Simulation summary

Q: What does DFT (PBEsol) give for ZrSi5N8 (F-43m)?
A: The enthalpy of formation is -1.05 eV per atom.

Q: What does PET-OMAD-S (machine-learned potential) give for CaYAsS (R3m, no. 160)?
A: The enthalpy of formation is -1.83 eV per atom.

Task: estimate the DFT (PBEsol) result for La4In3Ga (R-3m).
Answer: enthalpy of formation -0.53 eV per atom

Q: What does MS2 give for VPt (P4/mmm)?
A: The enthalpy of formation is -0.62 eV per atom.

Q: What does MS1 give for BaGaAlTe4 (P4/nbm)?
A: The enthalpy of formation is -0.93 eV per atom.

Q: What does vdW-DF2 give for PdSn₂ (Fm-3m, no. 225)?
A: The enthalpy of formation is -0.22 eV per atom.
As measured, PdSn2 (I41/acd) has a formation enthalpy of -150 kJ/mol, or -0.518 eV per atom (at 300 K, by direct drop calorimetry).

Task: estimate the DFT (PBEsol) result for Cu₂InGaO₄ (Pnnm, no. 58).
Answer: enthalpy of formation -1.24 eV per atom

Task: estimate the r2SCAN meta-GGA result for Mg₂Rh (C2/c, no. 15).
Answer: enthalpy of formation -0.34 eV per atom

Task: estimate the DFT (PBEsol) result for Ni₄AgSb (C2/m, no. 12).
Answer: enthalpy of formation 0.03 eV per atom

Task: estimate the rSCAN result for TiTa₂Cr (P4/mmm, no. 123) (remark: doubtful: it includes the strain energy of another functional's geometry).
Answer: enthalpy of formation 0.10 eV per atom

Q: What does HSE06 hybrid DFT give for BeAu₂GeO₄ (I-4, no. 82)?
A: The enthalpy of formation is -1.01 eV per atom.

Task: estimate the PET-OMAD-S+D3(BJ) (machine-learned potential) result for Ba₂CaH₆ (Fm-3m, no. 225).
Answer: enthalpy of formation -0.43 eV per atom

Task: estimate the DFT-LDA result for B₃GaN₄ (P3m1, no. 156).
Answer: enthalpy of formation -1.08 eV per atom

Q: What does HSE06 hybrid DFT give for YTiB4 (Pmmm) (1 + 1 superlattice) (remark: doubtful: it includes the strain energy of another functional's geometry)?
A: The enthalpy of formation is -0.79 eV per atom.

Task: estimate the DFT (PBEsol) result for Ti₂Nb₂CN₃ (Imm2, no. 44).
Answer: enthalpy of formation -1.39 eV per atom

Task: estimate the DFT (PBEsol) result for CsLiSnS₂ (C2/m, no. 12).
Answer: enthalpy of formation -1.01 eV per atom

Task: estimate the r2SCAN-L result for LuRh2PtB (P4/mmm).
Answer: enthalpy of formation -0.84 eV per atom

Q: What does revTPSS give for InB2P2Sb (P3m1)?
A: The enthalpy of formation is 0.28 eV per atom.

Task: estimate the DFT (PBEsol) result for Ti₄Al (I4/m, no. 87).
Answer: enthalpy of formation -0.18 eV per atom

Task: estimate the PET-MAD-S 1.6 (machine-learned potential) result for ZrCu₂Hg (Fm-3m, no. 225).
Answer: enthalpy of formation -0.14 eV per atom

Q: What does vdW-DF-C09 give for MgCdInBi (Pmmm)?
A: The enthalpy of formation is -0.05 eV per atom.

Q: What does r2SCAN+SOC give for Ag₄H₃F (I4/mmm, no. 139)?
A: The enthalpy of formation is -0.04 eV per atom.

Task: estimate the PET-OMat-S (machine-learned potential) result for Sc₂SnSe (R-3m, no. 166).
Answer: enthalpy of formation -1.07 eV per atom

Task: estimate the rVV10 result for In6TeS5 (Cm).
Answer: enthalpy of formation -0.55 eV per atom